tetragonal zirconium silicon sulfide (P4/nmm, No. 129), +0.8% uniaxial strain parallel to [100] by GGA-PBE → mean atomic volume 17 A^3/atom; vs measured: unstrained ZrSiS (P4/nmm): volume = 16.95 Å³/atom (diffraction)
cubic NaBaZrTaO6 (F-43m, No. 216) by DFT-LDA → mean atomic volume 13 A^3/atom
tetragonal intermetallic Mn4Ga5Sn (P4/m, No. 83) by GGA-PBE → mean atomic volume 15 A^3/atom
cubic intermetallic PdCuAuIn (F-43m, No. 216), P = 5 GPa by GGA-PBEsol → mean atomic volume 15 A^3/atom
Cd4SeTe3 (R3m), +1% biaxial strain in the (10-10) plane by PET-OMat-S (machine-learned potential) → mean atomic volume 35 A^3/atom
orthorhombic intermetallic WMo (Cmme, No. 67) by PET-OMat-S (machine-learned potential) → mean atomic volume 16 A^3/atom
orthorhombic strontium calcium titanium oxide (SrCaTi2O6) (Cmmm, No. 65) by r2SCAN+D3(BJ)-ATM → mean atomic volume 12 A^3/atom
Ge3Si5 (Cmm2), -0.8% uniaxial strain along [010] by r²SCAN → mean atomic volume 21 A^3/atom
W2Se3S (Cm) by optB88-vdW → mean atomic volume 21 A^3/atom
orthorhombic titanium orthosilicate (Cmmm, No. 65) by rigid-ion Morse (force field) → mean atomic volume 9 A^3/atom
B2NP (P-6m2) by rev-vdW-DF2 → mean atomic volume 12 A^3/atom
orthorhombic SiGe3O8 (Immm, No. 71) by PET-OMAD-S (machine-learned potential) → mean atomic volume 9 A^3/atom
VPtNi (C2/c) by SevenNet-0 (machine-learned potential) → mean atomic volume 13 A^3/atom
rock-salt aluminum nitride, (110)-plane biaxial strain: -3% by MEAM (force field) → mean atomic volume 8 A^3/atom; vs measured: unstrained AlN (P63mc): volume = 10.43 Å³/atom (diffraction)
orthorhombic intermetallic MnFePt2 (Pmmm, No. 47), -0.8% uniaxial strain parallel to [010] by GGA-PBE → mean atomic volume 14 A^3/atom
Ti2SiGe (Pmmm), -2% uniaxial strain along [001] by DFT-LDA → mean atomic volume 14 A^3/atom
K4MoCO6 (C2) by r²SCAN → mean atomic volume 17 A^3/atom
monoclinic Mo4S3Se4Te (Pm, No. 6), +1% uniaxial strain parallel to [010] by PET-OMAD-S+D3(BJ) (machine-learned potential) → mean atomic volume 18 A^3/atom
orthorhombic lead scandium niobate (Amm2, No. 38) by GGA-PBEsol → mean atomic volume 14 A^3/atom
EuCo3Ag2 (P6/mmm) by PET-OMat-S (machine-learned potential) → mean atomic volume 17 A^3/atom
orthorhombic tantalum pentoxide (Cmmm, No. 65), (001)-plane biaxial strain: +1.5% by revPBE → mean atomic volume 15 A^3/atom; vs measured: unstrained Ta2O5 (Pmmm): volume = 12.73 Å³/atom (diffraction)
tetragonal silver lanthanum niobium oxide (AgLaNb2O7) (I-4m2, No. 119), P = 2.5 GPa by PET-MAD-S 1.6 (machine-learned potential) → mean atomic volume 14 A^3/atom; vs measured: AgLaNb2O7 (I41/acd) at ambient pressure: volume = 14.63 Å³/atom (diffraction)
trigonal sulfur (P3_121, No. 152) by GGA-PBEsol (remark: doubtful) → mean atomic volume 25 A^3/atom; vs measured: S (Fddd): volume = 25.76 Å³/atom (298 K, diffraction)
cristobalite-type aluminum phosphate (I-4, No. 82) by GGA-PBE → mean atomic volume 16 A^3/atom; vs measured: AlPO4 (P3221): volume = 12.88 Å³/atom (298 K, diffraction)